Computed values

Task: estimate the OFR2 result for Pb₇Bi₄Se₁₃ in C2/m, #12.
Answer: volume 29 Å^3/atom
In the lab, Pb7Bi4Se13 (C2/m) shows a volume of 28.80 Å³/atom (300 K, diffraction).

Task: estimate the r²SCAN+rVV10 result for perovskite YTiO3 in Pnma.
Answer: volume 11 Å^3/atom
Experiment gives it a volume of 11.55 Å³/atom (293 K, diffraction).

Task: estimate the DFT-HSE06 result for alpha-SnS in Pnma.
Answer: formation energy from the elements -0.4 eV per atom
In the lab, SnS (Pnma) shows a formation enthalpy of -100 kJ/mol (298 K).

Q: What does BLYP give for tetragonal ferrous telluride (remark: it relaxed far from the starting structure; in its own antiferromagnetic order)?
A: The net magnetic moment μ is 0.0 μB per atom.

Task: estimate the HSE06 with spin-orbit coupling result for zircon-type YAsO4 in I41/amd (on the r2SCAN structure).
Answer: calculated E_gap 6.1 eV

Q: What does DFT-r2SCAN give for BaZnP2O7 in P-1 (on the r2SCAN+D4 structure) (remark: of the electrons alone, at long wavelengths)?
A: The refraction index is 1.69 and the optical anisotropy Δn is 0.0437.

Task: estimate the vdW-DF2 result for geikielite (magnesium titanium trioxide) in R3̄, #148.
Answer: calculated minimum direct energy gap 3.41 eV
When MgTiO3 (R-3) is measured, the band gap is 3.7 eV (geikielite).

Task: estimate the rVV10 result for barite-type barium chromate(VI).
Answer: isotropic shear modulus 11.8 GPa, polycrystalline Young's modulus E 33.0 GPa, orientation-averaged Poisson's ratio 0.403, C11 94.1 GPa, C12 52.1 GPa and C13 39.5 GPa

Q: What does an optimally tuned hybrid with spin-orbit coupling give for chalcopyrite CGSe (using the r²SCAN-relaxed structure)?
A: The calculated minimum direct energy gap is 1.39 eV.
Measurements on it find a band gap of 1.73 eV (chalcopyrite, low temperature).

Task: estimate the revPBE result for ottemannite ditin trisulfide (remark: it relaxed far from the starting structure).
Answer: unit cell dimension a 10.732 Å, b lattice parameter 3.778 Å and cell length c 18.973 Å
When it is measured, a = 8.878, b = 3.751, c = 14.02 Å (diffraction, on the paper's own axes).

Q: What does PBE+D3 give for rock-salt uranium(II) oxide?
A: The net magnetic moment μ is 0.9 μB per atom.

Task: estimate the DFT (LDA) result for Cs₃Nb₂AsSe₁₁ in Cc, #9.
Answer: unit cell dimension a 14.822 Å, b lattice parameter 13.483 Å, cell length c 9.899 Å and angle β between lattice vectors a and c 98.10 degrees

Q: What does rVV10 give for nickelous sulfate in Cmcm, #63 (remark: in its own antiferromagnetic order)?
A: The net magnetic moment μ is 0.0 μB per atom.

Q: What does revPBE+D3 give for B20 osmium monosilicide?
A: The formation energy from the elements is -0.5 eV per atom.
In the lab, OsSi (P213) shows a formation enthalpy of -65.2 kJ/mol (298 K).

Q: What does BLYP give for NbS₂Cl₂ in C2/m, #12 (remark: it relaxed far from the starting structure)?
A: The formation energy from the elements is -1.0 eV per atom.

Q: What does revPBE give for titanium trisulphide in P2₁/m, #11 (remark: the highest polar mode's)?
A: The zone-center TO phonon frequency is 549 cm⁻¹.